Crystal, Symmetry, System, Method, Result, experiment
rock-salt ScN, Fm-3m, -, r2SCAN+rVV10, theoretical band gap 0.30 eV, "band gap 1.2 eV (rock salt, ARPES)"
ZnCdSSe, Pm, "+2% uniaxial deformation along [010], cell otherwise fixed", PET-OMAD-S+D3(BJ) (machine-learned potential), "energy relative to the unstrained cell 2.828 meV/atom; uniaxial stress, positive in tension 1.973 GPa", -